{"formula": "Ni4GeSi3", "sg": "R3", "case": "-0.5% biaxial strain in the (0001) plane", "xc": "MACE-MPA-0 (machine-learned potential)", "V/N [A^3/atom]": 12}
{"formula": "Fe2MnNi", "sg": "P3m1", "xc": "MACE-MPA-0 (machine-learned potential)", "V/N [A^3/atom]": 11}
{"formula": "TaSe4", "sg": "P4/mcc, No. 124", "xc": "DFT-r2SCAN", "V/N [A^3/atom]": 23}
{"formula": "BaAgMnF6", "sg": "Cc", "xc": "DFT-r2SCAN", "largest on-site spin moment [μ_B]": 3.770}
{"formula": "K3Cl2Br", "sg": "P-6m2", "case": "on the lattice of Rb3Cl2Br", "xc": "GW (G0W0@LDA)", "calculated band gap E_g [eV]": 6.7}
{"formula": "VZrCN", "sg": "P4/mmm, No. 123", "xc": "DFT-PBEsol", "remark": "doubtful", "density of states within about 0.2 eV of the Fermi energy [states/eV per atom]": 0.618, "mean Fermi speed [10⁵ m/s]": 4.396}
{"formula": "LiCaHSiO4", "sg": "P2_1, No. 4", "xc": "revPBE", "remark": "doubtful: it includes the strain energy of another functional's geometry", "ΔE_f [eV per atom]": -2.3}
{"formula": "SnPtTe4", "sg": "P2/m, No. 10", "case": "ε_[010] = +1.2%, uniaxial", "xc": "DFT-PBE", "density of states within about 0.2 eV of the Fermi energy [states/eV per atom]": 0.352, "E_strain [meV/atom]": 0.996, "uniaxial normal stress (compression negative) [GPa]": 0.828}
{"formula": "WAlN2", "sg": "P3m1, No. 156", "case": "(0001) biaxial strain, ε = -1.5%", "xc": "PW91", "calculated band gap E_g [eV]": 0.0}
{"formula": "Ta2O5", "sg": "Pmm2, No. 25", "observed": "Ta2O5 (phase not stated): formation enthalpy -2027 kJ/mol, or -3.0014 eV/atom", "xc": "DFT-PBE", "ΔE_f [eV per atom]": -2.8}
{"formula": "CuPt-type In0.5Ga0.5P", "case": "(10-10) biaxial strain, ε = -3.6%", "xc": "GFN1-xTB (tight binding)", "V/N [A^3/atom]": 23}
{"formula": "ordered Mg0.5Zn0.5O", "sg": "P3m1, No. 156", "case": "ε_[0001] = -1.5%, uniaxial", "xc": "vdW-DF-C09", "V/N [A^3/atom]": 12}
{"formula": "Al2B3N4P", "sg": "Cm, No. 8", "xc": "DFT (LDA)", "V/N [A^3/atom]": 11}
{"formula": "calcite-type ScBO3", "sg": "R-3c, No. 167", "case": "(0001) biaxial strain, ε = +1.2%", "observed": "unstrained ScBO3 (R-3c): volume 9.93 Å³/atom (diffraction)", "xc": "DFT (LDA)", "V/N [A^3/atom]": 10}
{"formula": "GaB5N3P3", "sg": "P-6m2, No. 187", "xc": "HSE06@PBE", "calculated band gap E_g [eV]": 1.0}
{"formula": "Ti2Pt2GeSi", "sg": "R3m", "case": "+2% biaxial strain in the (11-20) plane, other dimensions held", "xc": "DFT-PBEsol", "directionally averaged hole effective mass (harmonic mean) [m0]": 0.673, "E_strain [meV/atom]": 15.99, "⟨σ_∥⟩ (tension positive) [GPa]": 7.206}
{"formula": "AuBi8Sb", "sg": "C222, No. 21", "xc": "SevenNet-l3i5 (machine-learned potential)", "ΔE_f [eV per atom]": 0.1}
{"formula": "ordered Cd0.5Zn0.5Te", "sg": "P3m1, No. 156", "case": "ε_[11-20] = +0.75%, uniaxial", "xc": "bond-order (force field)", "wavenumber of the lowest-lying optical phonon at the Brillouin zone centre (negative if imaginary) [cm^-1]": 61.99}
{"formula": "InGaAlP3", "sg": "P3m1, No. 156", "xc": "GW (G0W0@PBE)", "calculated band gap E_g [eV]": 1.7}
{"formula": "MgMnSeTe", "sg": "Pmm2, No. 25", "xc": "DFT-r2SCAN", "magnetization M [μB per atom]": 0.0}
{"formula": "Si3GeSn2", "sg": "Imm2, No. 44", "case": "ε_[001] = -0.8%, uniaxial", "xc": "PET-OMAD-S (machine-learned potential)", "V/N [A^3/atom]": 25}
{"formula": "Li2NbBiO6", "sg": "R3, No. 146", "case": "R3 ordered phase, 60% dissimilar pairs", "xc": "DFT-PBE", "remark": "doubtful: it includes the strain energy of another functional's geometry", "energy per atom referenced to the R3-ordered phase with 70% unlike pairs [meV/atom]": 30.10}
{"formula": "LaBi2FeO6", "sg": "R3, No. 146", "case": "under an applied pressure of 15 GPa", "xc": "LAK", "remark": "doubtful", "effective mass of electrons [m0]": 4.54}
{"formula": "FeSi", "sg": "F-43m", "observed": "FeSi (phase not stated): saturation moment per atom 0.1 μB (5 K, disordered alloy, per Fe atom, magnetisation measurements)", "xc": "DFT-r2SCAN", "magnetization M [μB per atom]": 1.2}
{"formula": "PbGeCO", "sg": "R3m, No. 160", "xc": "revPBE", "density of states within about 0.2 eV of the Fermi energy [states/eV per atom]": 0.077}
{"formula": "ZrTiNb4N6", "sg": "C2, No. 5", "case": "(001)-plane biaxial strain: +1.6%, cell clamped out of plane", "xc": "DFT-PBEsol", "density of states within about 0.4 eV of the Fermi energy [states/eV per atom]": 0.424, "E_strain [meV/atom]": 11.14, "⟨σ_∥⟩ (tension positive) [GPa]": 10.39}
{"formula": "CuCr4FeS8", "sg": "F-43m, No. 216", "observed": "Fe0.5Cu0.5Cr2S4 (alloy, F-43m): saturation moment per atom 0.4571 μB (4 K, SQUID magnetometry)", "xc": "DFT (LDA)", "magnetization M [μB per atom]": 0.5}
{"formula": "Ga2Al2AsSb3", "sg": "Pm, No. 6", "xc": "DFT-PBEsol", "V/N [A^3/atom]": 27}
{"formula": "Au3Cu2Ag3", "sg": "P-4m2, No. 115", "xc": "EAM (force field)", "V/N [A^3/atom]": 16}
{"formula": "GeSi5C6", "sg": "P3m1", "case": "+3% uniaxial strain along [11-20], other dimensions held", "xc": "GLLB-SC", "directionally averaged hole effective mass (harmonic mean) [m0]": 0.624}
{"formula": "AgIn", "sg": "P4/mmm, No. 123", "case": "(100)-plane biaxial strain: +1%, cell clamped out of plane", "xc": "DFT (LDA)", "density of states within about 0.2 eV of the Fermi energy [states/eV per atom]": 0.336, "mean Fermi speed [10⁵ m/s]": 11.83}
{"formula": "LaScTa2O8", "sg": "Cm, No. 8", "xc": "DFT-PBE", "V/N [A^3/atom]": 14}